Calculated properties

[GGA-PBEsol] hexagonal VC (space group P6_3/mmc): formation energy per atom = -0.24 eV atom⁻¹ [experiment: VC (NaCl type, Fm-3m): formation enthalpy = -100.9 kJ/mol]
[LDA] Hf3Al (space group Pmmn) (remark: doubtful: it includes the strain energy of another functional's geometry): formation energy per atom = -0.20 eV atom⁻¹
[HSE] triclinic Ni4AlGaSi2Ge4 (space group P1), 2 + 2 superlattice (remark: doubtful: it includes the strain energy of another functional's geometry): formation energy per atom = -0.31 eV atom⁻¹
[r²SCAN] monoclinic Cs3RbSn4Bi4 (space group Cm): formation energy per atom = -0.36 eV atom⁻¹
[r²SCAN] orthorhombic Sc2AgMg (space group Cmcm): formation energy per atom = -0.17 eV atom⁻¹
[PET-MAD-S 1.6 (machine-learned potential)] rhombohedral Sc2GeS (space group R-3m): formation energy per atom = -1.52 eV atom⁻¹
[r²SCAN] tetragonal WMoRuRh (space group P4mm), 3 + 3 superlattice: formation energy per atom = -0.05 eV atom⁻¹
[r²SCAN] tetragonal FeRuAl2 (space group P4/mmm): formation energy per atom = -0.47 eV atom⁻¹
[GGA-PBEsol] tetragonal Fe6ScAlN (space group P4mm), 1 + 1 superlattice: formation energy per atom = -0.26 eV atom⁻¹
[TM] α-MoB (remark: doubtful: it includes the strain energy of another functional's geometry): formation energy per atom = -0.59 eV atom⁻¹ [experiment: formation enthalpy = -104 kJ/mol (at 298 K)]
[GGA-PBEsol] Y6HfTiO2 (space group Pmma), 2 + 2 superlattice: formation energy per atom = -1.10 eV atom⁻¹
[r²SCAN] orthorhombic Nb2Mo4Co3Ru3 (space group Pmm2), 1 + 1 superlattice (remark: doubtful: it includes the strain energy of another functional's geometry): formation energy per atom = 0.23 eV atom⁻¹